{"compound": "CoAs", "space_group": "Pnma", "method": "SevenNet-l3i5 (machine-learned potential)", "volume [Å^3/atom]": 13, "measured": "volume 13.52 Å³/atom (diffraction)"}
{"compound": "Cs3TeH", "space_group": "Pm-3m", "method": "PBE+D3(BJ)", "volume [Å^3/atom]": 41}
{"compound": "Fe3Co2Ni", "space_group": "Cmmm", "method": "PBE", "volume [Å^3/atom]": 11}
{"compound": "ordered Ge0.5Sn1.5SiN4", "space_group": "Pm", "method": "PBEsol", "volume [Å^3/atom]": 14}
{"compound": "ordered Hf0.5Ti0.5NiSn", "space_group": "Pmn21", "method": "r2SCAN", "volume [Å^3/atom]": 18}
{"compound": "ordered Hf0.5Zr0.5S2", "space_group": "P21/m", "method": "PET-OMat-S+D3(BJ) (machine-learned potential)", "volume [Å^3/atom]": 22}
{"compound": "β-quartz GeO2", "method": "PBEsol", "volume [Å^3/atom]": 16, "measured": "GeO2 (P42/mnm): volume 9.26 Å³/atom (diffraction)"}
{"compound": "chalcopyrite NaPN2", "space_group": "I-42d", "method": "PBEsol", "volume [Å^3/atom]": 11, "measured": "volume 10.78 Å³/atom (diffraction)"}